Computed values

Calculations on Al₄Be₃O₉ (#8) with r2SCAN meta-GGA yield a net magnetic moment μ of 0.00 μB per atom.

With r2SCAN meta-GGA, we obtain for RbAg3HgS2 (P-3m1) a net magnetic moment μ of 0.00 μB per atom.

With DFT (PBE), we obtain for Al₆Pt₇Sc₄ (#229) an average volume per atom of 16.7 Å³/atom.

Calculations on spinel CoCr2O4 (Fd-3m) with r2SCAN meta-GGA yield an E_f of -2.13 eV atom⁻¹. Measurements on CoCr2O4 (Fd-3m) find a formation enthalpy of -1430 kJ/mol (298 K, thermochemical tables).

With r2SCAN+U, we obtain for Ni2(PO4)F (I41/amd) an E_compound − E_competing phases of -33 meV/atom.

With PBE force theorem, we obtain for α-FeNaO₂ (#166) (transition: Néel) a Curie–Weiss temperature from the magnetic force theorem of -1758 K.

Calculations on AlCrO2(OH)2 (Pm) with r2SCAN+U yield a calculated VBM–CBM gap of 3.73 eV.

Calculations on Na₅CoO₅C (#25) with r2SCAN meta-GGA yield a net magnetic moment μ of 0.00 μB per atom.

Calculations on TcFe₂ZnO₆ (#146) with r2SCAN meta-GGA yield an average volume per atom of 10.4 Å³/atom.

With r2SCAN+rVV10, we obtain for Bi₃Mg₄ (#220) a net magnetic moment μ of 0.00 μB per atom.

With PBE force theorem, Monte Carlo, we obtain for MnRb₂Br₅ (#123) (transition: Néel) an antiferromagnetic ordering temperature T_N (force theorem) of 115 K.

Calculations on HgIBr (#12) with r2SCAN+rVV10 yield a net magnetic moment μ of 0.00 μB per atom.

Calculations on Mn2TiTcO6 (R-3) with r2SCAN+U yield a maximum on-site magnetic moment of 4.15 μ_B, a saturation magnetization of 0.00 T and an energy change from FM to the most stable non-FM ordering of -124 meV per magnetic atom.

With HSE06 hybrid DFT, we obtain for SnLu₂Tl₂S₅ (#160) a calculated direct gap E_g^dir of 1.86 eV.

Calculations on MoLiP₂O₇ (#1) with r2SCAN+U (remark: the magnetic order is undecided) yield a maximum on-site magnetic moment of 1.75 μ_B, a saturation magnetization of 0.26 T and an energy change from FM to the most stable non-FM ordering of -0.1 meV per magnetic atom.

Calculations on H₃IO₂ (#2) with r2SCAN meta-GGA yield an optical dielectric constant of 3.07.

Calculations on LaPO4 (I-42m) with r2SCAN meta-GGA yield an average volume per atom of 13.7 Å³/atom. As measured, LaPO4 (P21/c) has a volume of 12.79 Å³/atom (diffraction).

Calculations on ordered Hg₀.₅Cd₀.₅O (#166) with DFT (PBEsol) yield a density of 8.82 g/cm³.

With r2SCAN meta-GGA, we obtain for CuSr₂F₆ (#64) an E_f of -3.45 eV atom⁻¹.

With HSE06 hybrid DFT, we obtain for TbN (Fm-3m) (remark: 4f levels left out) a calculated direct gap E_g^dir of 1.11 eV.

With r2SCAN meta-GGA, we obtain for CsOsF6 (F-43m) an incompressibility of 6 GPa.

Calculations on EuSbO₄ (#15) with r2SCAN meta-GGA yield an E_f of -2.24 eV atom⁻¹.

Calculations on FeMnCs₂Cl₆ (#12) with r2SCAN+rVV10 yield an E_compound − E_competing phases of 0 meV/atom.

Calculations on N₂S₄O₄ (#1) with r2SCAN+D4 yield an average volume per atom of 16.4 Å³/atom.